formula, space group, case, method, remark, result, measured
BaSrF₄, #166, -, DFT-PBE, -, min. optical phonon freq. at Γ (imag. as negative) 76.02 1/cm, -
CrCl3, C2/m, "sheet, 1 layer", vdW-DF, -, VBM depth below vacuum 6.94 eV, -
alpha-GeSe, Pnma, -, rev-vdW-DF2, -, theoretical E_g^dir 0.900 eV, "smallest direct gap 1.21 eV (orthorhombic layered, 300 K, photoreflectance)"
HfZrSi₂, #31, "neutral missing zirconium atom (v_Zr), relative to the pure elements, supercell of 32 atoms", DFT-PBEsol, -, E_form 4.12 eV, -
MoSTe, #156, "neutral sulfur-on-tellurium antisite (S_Te) (site 4 of 4), simulation box of 36 atoms", PBE+D3(BJ), -, mean outward displacement of first-shell atoms from the defect site -0.072 Å; greatest distance moved by any host atom 0.072 Å, -
zinc-blende AlAs, -, "(110) surface plane, film thickness 8.0 Å", DFT-r2SCAN, -, electron affinity 4.14 eV, AlAs (F-43m): electron affinity 3.5 eV (approximate value)
tetradymite-type Sb₂SeTe₂, -, "titanium-on-antimony substitution (Ti_Sb), with 3.85% titanium", PBE+D3(BJ), "doubtful: the moment doesn't fit the electron count, so bands are partly filled on this k-mesh", cell spin magnetic moment 0.750 μB; largest on-site spin moment 0.550 μB, -
WMo, #74, "(010) surface plane, film thickness 6.7 Å", DFT-PBEsol, -, ⟨d_NN⟩ 2.666 Å; film thickness t from the outermost nuclear positions 4.315 Å; separation of the closest pair of atoms 2.662 Å, -
TaNbWP3, P3m1, -, DFT-PBE, -, a 3.299 Å; c-axis length 9.871 Å, -
Ta₆SnPb, #200, "neutral missing tin atom (v_Sn), relative to the pure elements, supercell of 32 atoms", DFT-PBE, doubtful: it includes the strain energy of another functional's geometry, E_form 3.90 eV, -
In4GaAlN6, P3m1, "neutral In vacancy (site 3 of 4), 36-atom cell, from the pure elements", SevenNet-0 (machine-learned potential), -, E_form 5.89 eV, -
NiCuAl₂, #123, "(110) surface plane, film thickness 4.1 Å", PW91, doubtful: it includes the strain energy of another functional's geometry, surface energy σ 1.21 J m⁻², -
GaAl₅P₆, #6, "neutral missing phosphorus atom (v_P) (site 6 of 6), relative to the pure elements, supercell of 24 atoms", PET-MAD-S 1.6 (machine-learned potential), -, E_form 4.29 eV, -
Li₂TaNbO₆, #38, "neutral missing oxygen atom (v_O) (next to 2 Li and 1 Ta), relative to the pure elements, supercell of 30 atoms", SevenNet-l3i5 (machine-learned potential), -, E_form 5.38 eV, -
Sn₂GeSi₅, #160, "neutral missing tin atom (v_Sn) (site 1 of 2), relative to the pure elements, supercell of 32 atoms", DFT-r2SCAN, -, E_form 1.74 eV, -
WMo₃Se₈, #25, "neutral selenium-on-molybdenum antisite (Se_Mo) (site 2 of 3), simulation box of 24 atoms", DFT-HSE06, doubtful, cell spin magnetic moment 0.500 μB; largest on-site spin moment 0.233 μB, -